First-principles data

La₁₀Os₇Ir₃Si₁₀ (P-4m2) by r2SCAN, for its lowest face → surface energy γ 0.43 J/m2, electron work function 2.24 eV
Y₃AsSe₃(310) (Pm-3m) by r2SCAN+rVV10 (remark: may be polar) → surface energy 0.91 J/m2
KBa2SrRu2O9 (P63/mmc) by DFT-HSE06 → calculated energy gap 0.00 eV
Zn₃Ta₂O₈ (C2/c) by DFT-r2SCAN → V/N 12.2 Å^3/atom [expt.: volume = 12.26 Å³/atom (diffraction)]